Computed values

| Crystal | Symmetry | Method | Average volume per atom [A^3/atom] | measured |
|---|---|---|---|---|
| chalcopyrite CuGaS2 | I-42d | r2SCAN+rVV10+SOC | 18.4 | volume 18.75 Å³/atom (diffraction) |